Calculated properties

[DFT-r2SCAN] Mg2Cd2Te3Se [C2]: calculated minimum direct band gap = 1.97 eV
[DFT-r2SCAN] Sc5C(30-2) [No. 12]: electron work function = 3.41 eV
[RPA, on RPBE's structures] Ti2Si(101) [No. 140], sites: 1: E_ads(S) from the RPA = -3.40 eV
[DFT-r2SCAN] LaPd2GaSi(100) [No. 129]: electron work function = 3.86 eV
[r2SCAN+U] Li12Fe4SbO3(HPO4)3(PO4)4(OH) [No. 1]: calculated band gap = 2.16 eV
[DFT-r2SCAN] Cd4ZnS5 [No. 82]: net magnetic moment μ = 0.00 Bohr magnetons per atom
[DFT-HSE06] CaZn2O3 [No. 71]: calculated band gap = 2.95 eV
[DFT-HSE06] Ga4ZrO8 [No. 12]: atomic volume = 11.8 Å³ per atom
[DD-RSH-CAM] CuAlTeS [Cc]: calculated Eg (DD-RSH-CAM) = 2.93 eV
[r2SCAN+rVV10] Ga2SiTe(112) [No. 115], against: water: semilocal ionization energy = 4.98 eV, E_vac − E_CBM (semilocal DFT) = 4.52 eV
[DFT-HSE06] CdSb2O6 [No. 162]: calculated band gap = 3.56 eV [experiment: band gap = 3.48 eV (powder, diffuse reflectance)]
[r2SCANh] Ta3GaC2 [P63/mmc]: net magnetic moment μ = 0.00 Bohr magnetons per atom
[r2SCAN+rVV10] 2H-NbSe2 [P63/mmc]: shear modulus μ = 27 GPa, elastic modulus (E) = 68 GPa
[DFT-r2SCAN] Ti3Rh2 [P4/mmm]: atomic volume = 15.1 Å³ per atom
[DFT-r2SCAN] TbFeAl [No. 38]: calculated density = 7.23 g/cm^3, energy relative to competing phases = 50 meV/atom, electronic density of states at the Fermi level N(EF) = 0.61 per eV per atom
[r2SCAN+rVV10] stannite-type Cu2CdGeTe4: shear modulus μ = 23 GPa, elastic modulus (E) = 59 GPa
[DFT-r2SCAN] Ba24Pt3ZrTi20O72 [No. 156]: atomic volume = 13.4 Å³ per atom
[DFT-r2SCAN] Y2Zn2Te [P-6m2]: shear modulus μ = 37 GPa, elastic modulus (E) = 95 GPa
[DFT-HSE06] Ba2GeAs2 [No. 14]: calculated minimum direct band gap = 1.18 eV, calculated electronic band gap Eg with SOC included = 0.90 eV
[HSE06+D3] Cu2ZnSiTe2S2 [No. 5]: calculated minimum direct band gap = 1.99 eV, calculated electronic band gap Eg with SOC included = 1.88 eV, calculated density = 5.29 g/cm^3, energy relative to competing phases = 34 meV/atom
[r2SCAN+rVV10] Ba3Bi2RuO9 [No. 2]: calculated density = 7.68 g/cm^3, energy relative to competing phases = 2 meV/atom, cohesive energy (E_coh) = 5.04 eV per atom
[r2SCAN+rVV10] LaNiGa [No. 14]: bulk modulus B = 68 GPa
[DFT-r2SCAN] Sr5Pt2Zn5 [No. 63]: calculated density = 6.02 g/cm^3, energy relative to competing phases = 11 meV/atom, cohesive energy (E_coh) = 2.81 eV per atom, electronic density of states at the Fermi level N(EF) = 0.52 per eV per atom
[DFT-r2SCAN] Sc3TaRu4(100) [No. 139]: surface energy per unit area = 2.36 J m-2